Cd5HgS3TeSe2 in Cm, #8, -2.4% biaxial strain parallel to (001) by DFT-HSE06 -> unit-cell parameter a 15.54 Å, cell parameter along the b axis 4.212 Å, c 10.51 Å, calculated density 5.720 g/cm3, ⟨d_NN⟩ 2.583 Å, smallest first-neighbour distance of mercury 2.562 Å
V4TiC5 in R-3m, #166, +1% biaxial strain parallel to (0001) by DFT-r2SCAN -> unit-cell parameter a 2.985 Å, c 36.00 Å, calculated density 5.591 g/cm3, ⟨d_NN⟩ 2.089 Å, smallest first-neighbour distance of carbon 2.067 Å, maximum first-shell bond length around carbon 2.139 Å
Nb3Al2 in P4/mbm, #127, under an applied pressure of 10 GPa by DFT-r2SCAN -> unit-cell parameter a 6.875 Å, c 3.421 Å, calculated density 6.834 g/cm3, ⟨d_NN⟩ 2.554 Å, smallest first-neighbour distance of aluminum 2.440 Å, maximum first-shell bond length around aluminum 2.715 Å
InTe in Fm-3m, at 1.5 GPa by DFT-r2SCAN -> unit-cell parameter a 6.168 Å, calculated density 6.860 g/cm3, ⟨d_NN⟩ 3.084 Å, average distance from the Te site to its 6 nearest neighbors 3.084 Å; vs experiment: InTe (NaCl type, Fm-3m): a = 6.154 Å (metastable, retained from high pressure, X-ray powder diffraction); InTe (tetragonal, I4/mcm) at ambient pressure: density 6.29 g/cm³
SnGe5Se5Te in P2/m, at 1 GPa by DFT-r2SCAN -> unit-cell parameter a 7.001 Å, cell parameter along the b axis 4.046 Å, c 9.897 Å, calculated density 5.949 g/cm3, ⟨d_NN⟩ 2.809 Å, smallest first-neighbour distance of tellurium 2.890 Å
alpha-WB in I41/amd, +1% biaxial strain in the (110) plane by DFT-r2SCAN -> unit-cell parameter a 3.139 Å, c 17.07 Å, calculated density 15.37 g/cm3, ⟨d_NN⟩ 2.101 Å, smallest first-neighbour distance of boron 1.892 Å, maximum first-shell bond length around boron 1.892 Å; vs experiment: unstrained WB (tetragonal, I41/amd): density 15730 kg/m³; unstrained WB (α-MoB type, tetragonal, I41/amd): a = 3.115, c = 16.92 Å
Hf4AlC2Te in P-6m2, #187 by DFT-PBEsol -> unit-cell parameter a 3.361 Å, c 13.69 Å, calculated density 11.07 g/cm3, ⟨d_NN⟩ 2.449 Å
Nb2MoO8 in Cmm2, #35, +1% biaxial strain parallel to (001) by DFT-HSE06 -> unit-cell parameter a 3.796 Å, cell parameter along the b axis 20.69 Å, c 3.935 Å, calculated density 4.403 g/cm3, ⟨d_NN⟩ 1.835 Å, smallest first-neighbour distance of oxygen 1.692 Å
Al3B3As4Sb2 in P3m1 by DFT-r2SCAN -> unit-cell parameter a 3.809 Å, c 19.11 Å, calculated density 4.541 g/cm3, ⟨d_NN⟩ 2.291 Å
MgZnCo4S8 in F-43m, -1% biaxial strain in the (111) plane by DFT-HSE06 -> unit-cell parameter a 9.618 Å, calculated density 4.345 g/cm3, ⟨d_NN⟩ 2.268 Å, smallest first-neighbour distance of sulfur 2.242 Å, maximum first-shell bond length around sulfur 2.373 Å, perpendicular strain ε_⊥ along the (111) normal 0.664 %
Pb4Cd2Se3Te3 in Cm, at 4.5 GPa by DFT-HSE06 -> unit-cell parameter a 14.10 Å, cell parameter along the b axis 4.285 Å, c 12.05 Å, calculated density 8.434 g/cm3, ⟨d_NN⟩ 2.931 Å, smallest first-neighbour distance of cadmium 2.803 Å
Mn2CoPd9 in P4/mmm, #123 by DFT-PBEsol -> unit-cell parameter a 3.828 Å, c 11.55 Å, calculated density 11.05 g/cm3, ⟨d_NN⟩ 2.694 Å
Fe2Pd3Ni3 in Pm, #6, -1.5% biaxial strain parallel to (001) by DFT-PBEsol -> unit-cell parameter a 4.359 Å, cell parameter along the b axis 2.596 Å, c 8.761 Å, calculated density 10.42 g/cm3, ⟨d_NN⟩ 2.493 Å, smallest first-neighbour distance of iron 2.446 Å
ZrNiAs in Cmcm, #63 by r2SCAN+D3(BJ) -> unit-cell parameter a 3.615 Å, cell parameter along the b axis 14.02 Å, c 3.932 Å, calculated density 7.497 g/cm3, ⟨d_NN⟩ 2.390 Å, smallest first-neighbour distance of arsenic 2.220 Å
Na2InBiI6 in R3, #146, -1% biaxial strain parallel to (0001) by DFT-HSE06 -> unit-cell parameter a 8.036 Å, c 22.71 Å, calculated density 4.437 g/cm3, ⟨d_NN⟩ 3.147 Å, smallest first-neighbour distance of indium 3.402 Å, maximum first-shell bond length around indium 3.492 Å
RuIn3 in P4_2/mnm, #136, +3% biaxial strain parallel to (110) by DFT-HSE06 -> unit-cell parameter a 7.051 Å, c 7.483 Å, calculated density 7.962 g/cm3, ⟨d_NN⟩ 2.694 Å, smallest first-neighbour distance of ruthenium 2.616 Å, maximum first-shell bond length around ruthenium 3.178 Å; vs experiment: unstrained RuIn3 (P42/mnm): a = 7.003, c = 7.247 Å (diffraction)
La2Ni3ZnSb4 in P-4m2, #115, [110] axis strained uniaxially by -0.5% by DFT-PBEsol -> unit-cell parameter a 4.500 Å, c 10.04 Å, calculated density 8.218 g/cm3, ⟨d_NN⟩ 2.696 Å, smallest first-neighbour distance of antimony 2.480 Å, maximum first-shell bond length around antimony 2.629 Å
GdPd2Si2 in I4/mmm, #139, [001] axis strained uniaxially by -3% by DFT-PBEsol -> unit-cell parameter a 4.167 Å, c 9.638 Å, calculated density 8.458 g/cm3, ⟨d_NN⟩ 2.529 Å, smallest first-neighbour distance of palladium 2.433 Å, maximum first-shell bond length around palladium 2.433 Å
Ag4TeO4S in P2_13, #198 by DFT-r2SCAN -> unit-cell parameter a 8.732 Å, calculated density 6.535 g/cm3, ⟨d_NN⟩ 1.987 Å, smallest first-neighbour distance of oxygen 1.462 Å, maximum first-shell bond length around oxygen 1.491 Å; vs experiment: a = 8.626 Å (powder X-ray diffraction)
CoNi7 in Fm-3m, #225 by DFT-PBEsol -> unit-cell parameter a 6.923 Å, calculated density 9.404 g/cm3, ⟨d_NN⟩ 2.448 Å, smallest first-neighbour distance of cobalt 2.448 Å, maximum first-shell bond length around cobalt 2.448 Å
U4Te3O4 in I4/mmm, #139, [001] axis strained uniaxially by +3% by DFT-PBEsol -> unit-cell parameter a 3.896 Å, c 27.75 Å, calculated density 11.03 g/cm3, ⟨d_NN⟩ 2.532 Å, smallest first-neighbour distance of uranium 2.253 Å, maximum first-shell bond length around uranium 2.354 Å; vs experiment: unstrained U4Te3O4 (I4/mmm): a = 4.01, c = 27.54 Å (single crystal, single-crystal X-ray diffraction)
MoO3 in P6_3, #173 by DFT-r2SCAN -> unit-cell parameter a 4.938 Å, c 4.631 Å, calculated density 4.888 g/cm3; vs experiment: MoO3 (orthorhombic, Pnma): density 4.71 g/cm³
Li2MgZrSeS3 in Pm, #6 by DFT-PBEsol -> unit-cell parameter a 6.386 Å, cell parameter along the b axis 3.712 Å, c 6.429 Å, calculated density 3.512 g/cm3, ⟨d_NN⟩ 2.559 Å, β angle of the conventional unit cell 109.1 degrees
Mg2HfGeO6 in R3, R3 order with 46% unlike pairs by DFT-HSE06 -> unit-cell parameter a 5.123 Å, c 13.81 Å, calculated density 6.278 g/cm3, ⟨d_NN⟩ 1.949 Å